DFT results

W2Mo2S5Se3 (P3m1, No. 156), under biaxial strain of +1.2% in the (0001) plane by GFN1-xTB (tight binding) (remark: doubtful: it relaxed to a cell whose proportions differ from the given one's by over 8%) -> volume 18.4 Å³/atom
β-gallium(III) oxide (C2/m, No. 12), under biaxial strain of +4.5% in the (001) plane by PBE+D3(BJ) -> volume 11.6 Å³/atom; vs expt.: unstrained Ga2O3 (C2/m): volume = 10.44 Å³/atom (273 K, diffraction)
hcp rhodium metal (P63/mmc, No. 194) by MEAM (force field) -> volume 13.7 Å³/atom; vs expt.: Rh (Fm-3m): volume = 13.75 Å³/atom (diffraction)
CuBiOTe (P4/nmm, No. 129), under biaxial strain of +0.5% in the (001) plane by DFT (PBE) -> volume 20.2 Å³/atom
AlBN2 (P3m1, No. 156) by DFT-LDA -> volume 8.0 Å³/atom
MgS (P63mc), -1.2% biaxial strain in the (0001) plane by DFT-LDA -> volume 21.7 Å³/atom; vs expt.: unstrained MgS (Fm-3m): volume = 17.61 Å³/atom (diffraction)
Zn7S5Se2 (I-4m2) by Stillinger-Weber (force field) -> volume 20.7 Å³/atom
PtPdSi2 (Pmn21, No. 31), under biaxial strain of -0.8% in the (001) plane by DFT-LDA -> volume 14.4 Å³/atom
Co3Ni3Sb2 (P4mm, No. 99), -0.5% [100] uniaxial strain by DFT (PBEsol) -> volume 12.2 Å³/atom
Au10SnBi (C2), -1.6% uniaxial strain along [100] by MACE-MPA-0 (machine-learned potential) -> volume 19.5 Å³/atom
Ni3CdGe4Se8 (Pm) by DFT (PBE) -> volume 23.5 Å³/atom
GeBi2Ga2Te7 (P3m1), at 1.5 GPa by r2SCAN+rVV10 -> volume 29.0 Å³/atom